DFT results

Bi3 Br3 Sb4 (space group C2/m, No. 12) was studied in GGA-PBE, where its density of states within about 0.2 eV of the Fermi level equals 0.541 states/eV per atom.
Within GGA-PBE, Mo1 O1 Se1 (space group P4/nmm, No. 129) is found to have a density of states within about 0.2 eV of the Fermi level of 0.606 states/eV per atom, a shear modulus (Hill average) of 13.30 GPa, a Young's modulus (Hill average) of 35.69 GPa, an elastic constant C11 of 149.8 GPa, an elastic constant C12 of 110.9 GPa and an elastic constant C13 of 4.76 GPa.
ScY (space group P-6m2) (on the lattice of DyY) was studied in GGA-PBE, where its density of states within about 0.2 eV of the Fermi level equals 2.081 states/eV per atom and its mean Fermi velocity equals 2.305 10⁵ m/s.
Within GGA-PBEsol, O9 Pb3 Si1 Ti2 (space group P4/mmm, No. 123) is found to have a volume of 11.5 Å³ per atom.
Within rVV10, O1 Pt1 Te1 (space group P3m1, No. 156) is found to have a volume of 17.4 Å³ per atom.
Within GFN1-xTB (tight binding), a two-dimensional (2D) nanosheet of ordered W0.5Mo0.5S2 (+0.75% in-plane biaxial strain) is found to have a computed smallest direct gap of 1.651 eV.
Within PET-OMat-S (machine-learned potential), ordered Ta0.5Nb0.5C (space group P-6m2, No. 187) is found to have an energy of formation of -0.19 eV per atom.
KO3Cl phase II (space group R3m) was studied in HSE, where its computed smallest direct gap equals 6.868 eV. Experiment gives KO3Cl (P21/m) a band gap of 8.0 eV (reflection and photoemission yield spectra).
Li6 P1 Sb1 Te8 (space group Amm2, No. 38) was studied in PET-OMat-S (machine-learned potential), where its energy of formation equals -0.47 eV per atom.
O8 Si3 Ti1 (space group R-3m, No. 166) (R3m site ordering, fraction of unlike pairs = 12%) was studied in PBE0, where its computed band gap equals 5.47 eV.
C1 Hf5 N5 Zr1 (space group Cm, No. 8) was studied in PET-OMat-S (machine-learned potential), where its volume equals 11.9 Å³ per atom.
Within PW91, C1 Hf4 N4 Ti1 (space group R3m, No. 160) (remark: doubtful: it includes the strain energy of another functional's geometry) is found to have an energy of formation of -1.78 eV per atom.